DFT results

At the PET-OMat-S (machine-learned potential) level, SnGeSi3 (Cm, monoclinic) (remark: without LO-TO splitting) shows a highest phonon wavenumber at q = 0 (without LO–TO splitting) of 468 cm-1.

According to MACE-MPA-0 (machine-learned potential), barium aluminum tantalate (Ba2AlTaO6) (P4/mmm, tetragonal) (remark: without LO-TO splitting) has a highest phonon wavenumber at q = 0 (without LO–TO splitting) of 657 cm-1.

At the PET-MAD-S 1.6+D3(BJ) (machine-learned potential) level, ferroelectric lithium tantalate (R3c, rhombohedral) (+0.75% biaxial strain in the (0001) plane) (remark: without LO-TO splitting) shows a highest phonon wavenumber at q = 0 (without LO–TO splitting) of 911 cm-1.

When CuAlO2 (delafossite 3R, R-3m) is measured, the highest zone-centre phonon is 773 cm⁻¹ (powder, 300 K, Raman spectroscopy). According to DFT (PBEsol), 2H-copper(I) aluminate (remark: without LO-TO splitting) has a highest phonon wavenumber at q = 0 (without LO–TO splitting) of 835 cm-1.